First-principles data

compound; symmetry; system; functional; remark; result; experimental value
B33 NiZr; -; -; DFT-LDA; -; cell volume per atom 15.6 Å³/atom; volume = 16.65 Å³/atom (diffraction)
CuInLa; P6₃/mmc, No. 194; -; MACE-MPA-0 (machine-learned potential); without LO-TO splitting; top zone-centre optical mode 151 cm-1; -
P₂Te₅; Fdd2, No. 43; -; r2SCAN meta-GGA; "doubtful: it relaxed to a cell whose proportions differ from the given one's by over 8%; without LO-TO splitting"; top zone-centre optical mode 331 cm-1; -
AlW; P4/nmm, No. 129; -; DFT (PBEsol); -; frequency of the lowest Γ-point optical mode (negative values denote imaginary frequencies) 150.5 cm-1; -
CoLaNiP₂; I4̄m2, No. 119; (001) biaxial strain, ε = +2%; r2SCAN meta-GGA; -; magnetization M 0.37 Bohr magnetons per atom; -
YCsO2; P63/mmc; -; DFT (PBEsol); -; "frequency of the lowest Γ-point optical mode (negative values denote imaginary frequencies) -78.19 cm-1; mean electronic dielectric constant ε∞ 4.013; static refractive index n(0) averaged over directions 2.003"; -
AlCo₃Sc₂; R3̄m, No. 166; -; DFT (PBEsol); -; cell volume per atom 13.7 Å³/atom; -
MnP-type GeNi; -; uniaxial [001] strain of -2%; DFT-LDA; -; cell volume per atom 12.6 Å³/atom; unstrained GeNi (Pnma): volume = 13.40 Å³/atom (diffraction)
InKSe; Cmcm, No. 63; -; HISS; -; calculated band gap 0.72 eV; -
AgCuIn₂SSeTe₂; P1, No. 1; -; DFT-LDA; -; calculated band gap 0.00 eV; -
CdMgSSe; R3m, No. 160; (0001) biaxial strain, ε = +1.5%; DD-r2SCANH; -; calculated Eg^dir 2.740 eV; -
S₄Se₄Sn₂WZr; P1̄, No. 2; -; AM05; doubtful: it includes the strain energy of another functional's geometry; mixing energy relative to ZrWSn₂S₈ and ZrWSn₂Se₈ in the C2/m structure -2.440 meV atom⁻¹; -